We ran PET-OMat-S (machine-learned potential) on BiTiLa2O6 (P4/mmm, no. 123) and found that its volume is 15.2 Å³ per atom.
We ran GW (G0W0@PBE) on rock-salt lithium iodide (at 3 GPa) and found that its theoretical band gap is 6.01 eV. Measurements on LiI (NaCl structure, Fm-3m) at ambient pressure find a band gap of 6.1 eV.
When SbBN2 (P-6m2, no. 187) is calculated with DFT-LDA, the density of states within about 0.2 eV of the Fermi level is 0.396 states/eV per atom and the mean Fermi velocity is 3.837 10⁵ m/s.
When ZnSc2Se2Te2 (C2) (on the lattice of ZnAl2Se2Te2) is calculated with GGA-PBEsol, the mean distance to the nearest neighbour is 2.506 Å and the mean distance from the Sc site to its 4 nearest neighbours is 2.629 Å.
When ZrNbSiO6 (P3m1, no. 156) is calculated with WC (remark: doubtful: it includes the strain energy of another functional's geometry), the energy of formation is -2.68 eV per atom.
We ran r2SCAN+D3(BJ) on Mo2W2S3Te5 (Pm, no. 6) (+1.5% uniaxial strain along [100]) and found that its hole mass (harmonic mean over directions) is 1.584 m_e, its energy relative to the unstrained cell is 2.263 meV/atom and its uniaxial stress, positive in tension is 2.160 GPa.
We ran HSE on GaAlSc2O6 (R3, no. 146) (+2.4% biaxial strain in the (0001) plane) and found that its theoretical smallest direct gap is 5.634 eV.
We ran PBE+U on FeSr2B6O12 (P-1, no. 2) and found that its lattice constant a is 6.895 Å, its lattice constant b is 6.963 Å and its lattice constant c is 6.964 Å.
When TaSbO5 (Pm) (+1.2% uniaxial strain along [010]) is calculated with HSE06@PBE, the theoretical smallest direct gap is 3.095 eV.
We ran GGA-PBEsol on Sc2YN3 (P-3m1, no. 164) and found that its lowest optical phonon at the zone centre (negative if imaginary) is 153.8 cm⁻¹.
We ran GGA-PBEsol on hexagonal dicobalt germanide (P6_3/mmc, no. 194) and found that its density is 9.437 g/cm³, its mean distance to the nearest neighbour is 2.347 Å, its lattice constant a is 3.958 Å, its lattice constant c is 4.942 Å and its mean distance from the Co site to its first shell of neighbours is 2.540 Å. Experiment gives Co2Ge (P63/mmc) a density of 8.91 g/cm³ (hexagonal) and a = 3.914, c = 5.004 Å (X-ray diffraction).
We ran GGA-PBEsol on ordered Sn0.5Ge0.5S2 (I-4, no. 82) (+1.6% uniaxial strain along [100]) and found that its volume is 25.7 Å³ per atom.
When ordered Cd0.5Hg0.5Se (P-4m2, no. 115) is calculated with GGA-PBE (remark: without LO-TO splitting), the top optical phonon is 167 cm⁻¹.
When VTaN2 (P3m1, no. 156) is calculated with PET-OMat-S (machine-learned potential), the volume is 11.5 Å³ per atom.
We ran GGA-PBE on ordered Ga0.5Al0.5N (P3m1, no. 156) (+4.5% shear strain between [0001] and [1-100]) and found that its energy relative to the unstrained cell is 6.924 meV/atom and its shear stress is 4.387 GPa.
When yttrium niobate (YNbO4) (Cmmm, no. 65) (at 12 GPa) is calculated with LAK, the volume is 12.8 Å³ per atom. In the lab, YNbO4 (C2/c) at ambient pressure shows a volume of 12.36 Å³/atom (diffraction).
When Sc2GeSiO7 (Cm) (at 4 GPa) is calculated with GGA-PBE (remark: without LO-TO splitting), the top optical phonon is 1071 cm⁻¹.
We ran MACE-MPA-0 (machine-learned potential) on Be3ZnO4 (Amm2) (+1.5% uniaxial strain along [010]) and found that its lowest optical phonon at the zone centre (negative if imaginary) is 110.6 cm⁻¹.
When InGa7Se8 (P3m1) (+3.6% shear strain between [1-100] and [0001]) is calculated with r2SCAN+D3(BJ), the hole mass (harmonic mean over directions) is 0.315 m_e, the energy relative to the unstrained cell is 0.841 meV/atom and the shear stress is 0.286 GPa.
When VRuCN (P6_3mc, no. 186) is calculated with SevenNet-l3i5 (machine-learned potential), the energy of formation is -0.15 eV per atom.
When ordered Ge0.25Sn0.75O (P4mm, no. 99) (on the lattice of CdSn3O4) is calculated with vdW-DF-cx, the hole mass (harmonic mean over directions) is 1.574 m_e.
When monoclinic gallia (+1% biaxial strain in the (001) plane) is calculated with MACE-MPA-0 (machine-learned potential), the energy relative to the unstrained cell is 2.109 meV/atom and the mean in-plane stress, positive in tension is 3.061 GPa.
We ran r²SCAN on YCa2CP (P4/mmm, no. 123) and found that its density is 3.153 g/cm³, its mean distance to the nearest neighbour is 2.606 Å, its lattice constant a is 4.821 Å, its lattice constant c is 4.805 Å and its mean distance from the Ca site to its 2 nearest neighbours is 2.411 Å.
We ran GGA-PBEsol on gallium(III) nitride (GaN) (at 4 GPa) and found that its lowest optical phonon at the zone centre (negative if imaginary) is 136.2 cm⁻¹, its mean electronic relative permittivity is 5.727, its long-wavelength refractive index (mean over directions) is 2.393 and its birefringence (extraordinary less ordinary index) is 0.037. In the lab, GaN (hexagonal, P63mc) at ambient pressure shows an electronic permittivity of 5.35 (298 K) and a refractive index of 2.33 (at 1240 nm, at 1 eV).
We ran GGA-PBE on Cd2SSe (C2/m) and found that its shortest distance from Cd to its first shell of neighbours is 2.680 Å and its longest distance from Cd to its first shell of neighbours is 3.036 Å.
When rutile MgF2 (P42/mnm) (+0.8% biaxial strain in the (001) plane) is calculated with GGA-PBE, the strain normal to the (001) plane is -0.475 %.
When cubic indium germanate (at 4 GPa) is calculated with GGA-PBEsol, the volume is 10.4 Å³ per atom. As measured, In2Ge2O7 (C2/m) at ambient pressure has a volume of 12.73 Å³/atom (300 K, diffraction).
We ran GGA-PBE on HfTiCN (P4/mmm, no. 123) (+1.5% biaxial strain in the (001) plane) and found that its volume is 11.3 Å³ per atom.
We ran GGA-PBE on a sheet of AgGaBr4 and found that its electron affinity is 4.76 eV.
When Na2TaNbO6 (R3) (-0.75% biaxial strain in the (0001) plane) is calculated with GGA-PBE, the energy relative to the unstrained cell is 1.325 meV/atom and the mean in-plane stress, positive in tension is -2.137 GPa.
We ran RPBE on Sr3Hf2SnO9 (P4/mmm) (+3.6% shear strain between [110] and [001]) and found that its mean electron mass is 0.42 electron masses.
We ran RPBE on Ba10P5ClBr4 (R-3m) (remark: doubtful: it includes the strain energy of another functional's geometry) and found that its energy of formation is -1.55 eV per atom.